Calculated properties

| compound | space group | system | theory | volume per atom [Å³/atom] | lab value |
|---|---|---|---|---|---|
| K2GaH5 | P4/mmm | - | SevenNet-0 (machine-learned potential) | 15.7 | - |
| Pb4MgSe5 | R-3m | - | PET-OMAD-S (machine-learned potential) | 26.7 | - |
| In1 N2 Sc1 | I4$_1$/amd | - | rev-vdW-DF2 | 12.1 | - |
| As1 Ge2 Hg2 Sb3 | C2 | - | DFT-HSE06 | 29.8 | - |
| Ag1 Sb1 | P2$_1$/m | - | optB88-vdW | 22.9 | - |
| B1 AlN | - | at p = 5 GPa | AM05 | 8.1 | AlN (P63mc) at ambient pressure: volume = 10.43 Å³/atom (diffraction) |
| Pb5CdS5Se | P3m1 | +1% uniaxial strain along [0001] | MACE-MPA-0 (machine-learned potential) | 26.7 | - |
| CoAgNi4Ga2 | I4/mmm | - | SevenNet-0 (machine-learned potential) | 12.3 | - |
| Al1 In3 N7 Sc3 | R3m | - | PET-OMAD-S (machine-learned potential) | 11.3 | - |
| C15 TaV2 | Fd-3m | -1% uniaxial strain along [110] | DFT-PBEsol | 14.6 | unstrained TaV2 (Fd-3m): volume = 15.29 Å³/atom (diffraction) |
| Fe2 Mn1 | Cmcm | - | MEAM (force field) | 12.0 | - |
| K2TlGaSe6 | Cm | - | PET-OMAD-S (machine-learned potential) | 27.4 | - |
| Al2 C4 Ti3 W3 | P3m1 | - | TPSS | 12.2 | - |
| Br1 C1 N1 | Pmmn | at p = 2 GPa | r²SCAN+rVV10 | 18.5 | - |
| Cu3 Mg5 | Cmmm | - | DFT-PBEsol | 16.5 | - |
| In1 K1 S2 | P3m1 | - | AM05 | 26.5 | In1 K1 S2 (C2/c): volume = 27.91 Å³/atom (diffraction) |